DFT results

| crystal | symmetry | case | method | remark | net spin moment [μB/atom] | measured |
|---|---|---|---|---|---|---|
| Fe5CoNi4 | C2/m | +4.5% shear strain between [010] and [001] | PBE | - | 1.70 | - |
| thortveitite-type Mn2V2O7 | - | uniaxially strained by +1.5% along [100] | r2SCAN | - | 0.91 | - |
| L10 NiFe | - | - | LAK | - | 1.79 | Fe0.5Ni0.5 (alloy, Fm-3m): saturation moment per atom 1.65 μB (magnetisation) |
| Mn2FeNi | P4/mmm | uniaxially strained by -0.75% along [110] | PBE | - | 1.90 | - |
| WV2MoO10 | - | sheet, -0.5% biaxial strain in its plane | PBE | - | 0.14 | - |
| KCoVF6 | C2/c | - | r2SCAN | - | 0.00 | - |
| Pt5Co3Al8 | Pmmm | - | r2SCAN | - | 0.20 | - |
| Ti2RuAlO6 | C2/m | at 12 GPa | PBE | - | 0.17 | - |
| Y3Ni13B2 | P6/mmm | at 1.5 GPa | PBEsol | - | 0.05 | Y3Ni13B2 (phase not stated) at ambient pressure: saturation moment per atom 0.0139 μB (5 K, in 5 T, weak ferromagnetism) |
| Fe3Co2Ni | Cmmm | uniaxial ε_[100] = +3%, ε_⊥ = 0 | PBEsol | - | 2.04 | - |
| Co5PdO8 | R-3m | - | r2SCAN | - | 0.20 | - |
| SbCrN | P4/nmm | - | WC | - | 0.04 | - |
| PVO4 | Cmmm | - | r2SCAN | not the ground state | 0.33 | - |
| double perovskite Sr2CuWO6 | - | at 10 GPa | PBE | - | 0.10 | - |
| Tl2VF5 | Cmcm | - | r2SCAN | - | 0.00 | - |
| CoAuCu | P3m1 | at 2.5 GPa | rSCAN | - | 0.00 | - |
| LaMnO3 | R-3c | spins ferromagnetic | r2SCAN | - | 0.80 | - |
| Hf2V3Ge | P6_3/mmc | - | PBE | - | 0.00 | - |
| κ-carbide Fe3AlC | - | uniaxial ε_[001] = +1.5%, ε_⊥ = 0 | PBE | - | 0.59 | - |
| Cu2CoAl | P3m1 | - | PBE | doubtful | 0.26 | - |
| NiVAs2 | Pmn2_1 | - | PBEsol | - | 0.20 | - |
| TiCrN2 | P3m1 | - | PBE | - | 0.55 | - |
| Mn2PCl | P3m1 | - | LDA | - | 0.08 | - |
| MnFePtPd | Pmmm | fixed MnFePtNi cell | PBE | - | 0.00 | - |
| SbFeO3 | R3m | uniaxially strained by -1.5% along [0001] | r2SCAN+rVV10 | - | 0.00 | - |
| Mn3TeO6 | R-3 | - | HSE06 | not the ground state | 1.50 | - |
| Mn2FeVO6 | P4/mmm | - | PBE | - | 1.25 | - |
| NaCu4CrF12 | Cmmm | - | r2SCAN | - | 0.39 | - |
| TiTaNbCo9 | Amm2 | +2% uniaxial strain along [100], other dimensions held | PBE | doubtful | 0.50 | - |
| La2CoAlO6 | P4/mmm | - | PBE | doubtful: the k-mesh, or the interpolation on it, may be too coarse | 0.02 | - |
| Pb2FeNbO6 | P4/mmm | under biaxial strain of +1.6% in the (001) plane | PBEsol | - | 0.34 | - |
| MnB2 | P6/mmm | under biaxial strain of +1.5% in the (0001) plane | LDA | - | 0.00 | unstrained MnB2 (AlB2 type, P6/mmm): saturation moment per atom 0.0833 μB (bulk magnetic measurements) |